| compound | space group | functional | calculated band gap [eV] | observed |
|---|---|---|---|---|
| LaBiMn₄O₁₂ | P3̄1m, No. 162 | r2SCAN+U | 1.39 | - |
| Ba₂Ge₅Si₃O₁₈ | P6̄, No. 174 | DFT-HSE06 | 5.33 | - |
| Ca₃La₃Pt₄ | Amm2, No. 38 | DFT-r2SCAN | 0.00 | - |
| Ag₂CuSbS₄ | I4̄2m, No. 121 | DFT-HSE06 | 0.68 | - |
| Na2SrCl4 | Cmcm | DFT-HSE06 | 6.39 | - |
| BaCu₂Sb₂ | P4/nmm, No. 129 | DFT-r2SCAN | 0.00 | - |
| ZnSnF₆ | R3̄, No. 148 | r2SCAN+U | 4.65 | - |
| Pb15TiO17 | I4mm | DFT-HSE06 | 2.50 | - |
| pyrochlore Cd₂Nb₂O₇ | - | an optimally tuned hybrid with spin-orbit coupling | 3.77 | - |
| Al2SnTe | I-42d | HSE06+D3 | 1.60 | - |
| BaSr₂UN₄ | Fmm2, No. 42 | DFT-HSE06 | 2.26 | - |
| CuIn2AsS2 | Cm | DFT-HSE06 | 0.84 | - |
| Li₂EuGeS₄ | I4̄2m, No. 121 | DFT-HSE06 | 2.13 | band gap = 2.54 eV |
| Ag₂HgSnTe₂S₂ | C2, No. 5 | DFT-r2SCAN | 0.14 | - |
| Sr₅CrN₅ | C2/m, No. 12 | DFT-HSE06 | 0.59 | - |
| Sr2OTe | P4/nmm | DFT-r2SCAN | 2.40 | - |
| KY(TeO₃)₂ | Pnma, No. 62 | DFT-r2SCAN | 3.45 | - |
| Pd₃Te₂ | Cmcm, No. 63 | DFT-r2SCAN | 0.00 | - |
| Cu₃AlS₄ | I4̄2m, No. 121 | DFT-HSE06 | 0.00 | - |
| AgAuSe2 | P21/c | DFT-HSE06 | 0.00 | - |
| LiLaCl₄ | I4₁/a, No. 88 | DFT-HSE06 | 6.21 | - |
| ordered BeTe₀.₇₅Se₀.₂₅ | P4̄m2, No. 115 | an optimally tuned hybrid with spin-orbit coupling | 2.83 | - |
| BaSrCeZrO6 | P-1 | DFT-HSE06 | 4.28 | - |
| CuPt₂Se₄ | P2/m, No. 10 | DFT-HSE06 | 0.44 | - |